A (1 1 0)-oriented surface of InGa₂P₃ (Cmc2₁) (7.8 Å thick film) was studied in HSE06@PBE, where its conduction band minimum below the vacuum level equals 3.4 eV.
Within DFT-LDA, a (1 1 0)-oriented surface of MgHgS₂ (P4/mmm) (16.3 Å thick film) is found to have an average DOS within approximately ±0.2 eV of the Fermi level of 0.223 states/eV per atom.
A (0 0 1)-oriented surface of Li₉Bi₂Sb (Immm) (7.0 Å thick film) was studied in r²SCAN, where its E_vac − E_VBM equals 4.2 eV.
A (1 1 1)-oriented surface of aluminum (7.0 Å thick film) was studied in GGA-PBEsol, where its WF equals 3.9 eV. When it is measured, the work function is 4.24 eV (fcc, (111) face).
V_P (q = 0) (site 5 of 6) in In₃Ga₂AlP₆ (P3m1) (supercell of 36 atoms) was studied in GGA-PBEsol (remark: doubtful: two programs disagree under PBEsol), where its total spin magnetic moment of the cell equals 0.938 μB.
bcc potassium was studied in MACE-MPA-0 (machine-learned potential), where its average volume per atom equals 75 Å^3/atom. In experiments on K (Im-3m), the volume is 71.77 Å³/atom (66 K, diffraction).
A (0 0 1)-oriented surface of Ni₃Sn₄ (C2/m) (15.0 Å thick film) was studied in r²SCAN, where its average DOS within approximately ±0.2 eV of the Fermi level equals 0.544 states/eV per atom.
Within optB88-vdW, Fe_W (site 2 of 4) in W₄SeTe₇ (P3m1) (sublattice concentration 1/12) is found to have a theoretical energy gap between occupied and unoccupied states of 0.000 eV.
Within r²SCAN+rVV10, a neutral Sb vacancy (site 2 of 2) in GeSb2Te4 (R3m) (28-atom cell) is found to have a theoretical largest spacing between adjacent energy levels near the Fermi level of 0.321 eV and a theoretical energy gap between occupied and unoccupied states of 0.000 eV.
The (0001) surface of hcp Zn (P63/mmc) (12.3 Å film) was studied in PET-OMat-S (machine-learned potential), where its surface energy equals 0.4 J m⁻². Measurements on it find a surface energy of 0.4 J/m² (single crystal, (0001) face, 298 K, approximate value, cleavage).
A (1 1 0)-oriented surface of 3C-silicon carbide (9.3 Å thick hydrogen-passivated film) was studied in GGA-PBE, where its theoretical minimum vertical band gap equals 2.021 eV. In experiments on bulk SiC (cubic, F-43m), the smallest direct gap is 6.0 eV (300 K).
Ga₂Al₄PAs₅ (P3m1) was studied in GGA-PBE, where its theoretical largest spacing between adjacent energy levels near the Fermi level equals 1.164 eV and its theoretical energy gap between occupied and unoccupied states equals 1.164 eV.
Within r²SCAN, V_Ti (q = 0) in rutile (titanium dioxide) (supercell of 24 atoms) is found to have a total spin magnetic moment of the cell of 4 μB.
Within GGA-PBEsol, Na₃Y₂InS₆ (C2/m) is found to have an average volume per atom of 22 Å^3/atom.
Within SevenNet-0 (machine-learned potential), BaCaPt₃O₈ (R3m) is found to have a bulk modulus K of 120 GPa.
Within vdW-DF-cx, a sheet of WSSe (P3m1) (4-layer-thick film) (remark: doubtful) is found to have an E_vac − E_VBM of 4.6 eV.
Within vdW-DF-cx, the (100) surface of BiCuSeO (P4/nmm) (3.9 Å film) (remark: doubtful: it includes the strain energy of another functional's geometry) is found to have a surface energy of 0.8 J m⁻².
In₆SbAs₄P (Cm) was studied in SevenNet-0 (machine-learned potential), where its Voigt–Reuss–Hill shear modulus equals 15.40 GPa, its isotropic Young's modulus in the Voigt–Reuss–Hill (VRH) scheme equals 41.05 GPa, its Hill-averaged Poisson ratio equals 0.333, its hardness (Vickers, empirical estimate) equals 2.325 GPa, its aggregate compressional wave velocity VP equals 3.423 km/s and its polycrystalline transverse sound velocity equals 1.712 km/s.
Within MACE-MPA-0 (machine-learned potential), Al_Be in chalcopyrite BeGeP₂ (sublattice concentration 1/8) is found to have an energy of substitution of 0.0 eV.
BiSbCl₈ (Immm) was studied in PET-OMat-S (machine-learned potential) (remark: doubtful: it includes the strain energy of another functional's geometry), where its excess enthalpy over a mechanical mixture of Cmmm SbCl₄ and Cmmm BiCl₄ equals -24.46 meV/atom.
The (001) surface of pyrite-type PtBi2 (Pa-3) (13.4 Å film) was studied in GGA-PBE (remark: doubtful: it includes the strain energy of another functional's geometry), where its surface energy equals 0.6 J m⁻².
V_Na (q = 0) (next to 4 Ag, 1 Se and 4 Te) in Na₄Ag₄SeSTe₂ (I4mm) (24-atom simulation cell, with respect to the elemental phases) was studied in PET-OMat-S+D3(BJ) (machine-learned potential), where its formation enthalpy equals 2.0 eV.
Within r²SCAN, V_Ta (q = 0) in B-tantalum pentoxide (tantalum-rich, 28 atoms/cell) is found to have a formation enthalpy of 14.5 eV.
ScGaAlInO6 (R3) was studied in GGA-PBE, where its volumetric mass density equals 4.937 g/cc, its mean nearest-neighbor separation equals 1.988 angstrom, its unit cell dimension a equals 5.170 angstrom, its c equals 15.37 angstrom, its mean interatomic distance between aluminum and its 6 nearest neighbouring atoms equals 1.956 angstrom and its mean interatomic distance between indium and its 6 nearest neighbouring atoms equals 2.211 angstrom.